{"compound": "AlGeSi2Te", "space_group": "R-3m", "method": "r²SCAN+rVV10", "calculated band-gap energy [eV]": 1.0}
{"compound": "In6Ga4Te25", "space_group": "I-4", "method": "HSE", "calculated band-gap energy [eV]": 1.5}
{"compound": "SrCa5O6", "space_group": "C2/m", "method": "PBE0", "calculated band-gap energy [eV]": 5.9}
{"compound": "La8BiSe7", "space_group": "Fm-3m", "method": "r²SCAN", "calculated band-gap energy [eV]": 0.0}
{"compound": "LaInW2O8", "space_group": "I-4", "method": "HSE", "calculated band-gap energy [eV]": 2.4}
{"compound": "Ca5In2Sb2P4", "space_group": "Pbam", "method": "HSE", "calculated band-gap energy [eV]": 0.4}
{"compound": "ordered Tl2Cd0.5Zn2.5Te4", "space_group": "C2", "method": "HSE", "calculated band-gap energy [eV]": 1.9}
{"compound": "TlGaTe2", "space_group": "I4/mcm", "measured": "band gap = 0.84 eV (thermal gap from electrical transport)", "method": "HSE", "calculated band-gap energy [eV]": 0.9}